When GaB2NAs2 [P3m1] is calculated with HSE06, the average volume per atom is 13 Å3/atom. We ran vdW-DF2 on L12 TiIr3 [Pm-3m] (at 20 GPa) and found that its average volume per atom is 15 Å3/atom. Experimentally, TiIr3 (Pm-3m) at ambient pressure has a volume of 14.21 Å³/atom (diffraction). We ran r2SCAN on Ta2GeSi3 [P4/nmm] and found that its average volume per atom is 15 Å3/atom. When LiBeP [R-3m] is calculated with SCAN+rVV10 (remark: doubtful: the cell isn't fully relaxed), the average volume per atom is 13 Å3/atom. As measured, LiBeP (P4/nmm) has a volume of 13.15 Å³/atom (diffraction). We ran MS1 on Mg2AuGaSe4 [I-42m] (at 2 GPa) and found that its average volume per atom is 25 Å3/atom. We ran PBEsol on Sn3Si7 [Imm2] and found that its average volume per atom is 24 Å3/atom. We ran HSE12 on TaRhZn2 [P4mm] and found that its average volume per atom is 15 Å3/atom. We ran HSE06 on TiAgIn [F-43m] and found that its average volume per atom is 21 Å3/atom. We ran r2SCAN on KRbLi2ZrTe4 [P2] and found that its average volume per atom is 36 Å3/atom. When Na2Ba [P6_3/mmc] is calculated with LDA, the average volume per atom is 40 Å3/atom. In the lab, it shows a volume of 47.33 Å³/atom (diffraction). We ran PBEsol on ScAuAg [P4/mmm] and found that its average volume per atom is 18 Å3/atom. When Ga5As4P [Imm2] is calculated with MS-B86bl, the average volume per atom is 23 Å3/atom.